Calculated properties

With r²SCAN+rVV10, we obtain for the (1 1 2) surface of LiCl·H2O in Cmcm (remark: perhaps lowered by a distortion) a surface energy of 0.16 J/m2.
Calculations on the (2 1 0) surface of GeSi in Pnma with r²SCAN+rVV10 yield a surface energy of 1.51 J/m2.
With DFT (PBEsol), we obtain for CaB2O4 in Pbcn a volume of 10.9 Å³/atom. In experiments on CaB2O4 (Pbcn), the volume is 10.98 Å³/atom (diffraction).
With r²SCAN+rVV10, we obtain for AsLaLi6Sb2 in R3m a net moment of 0.00 μB/atom.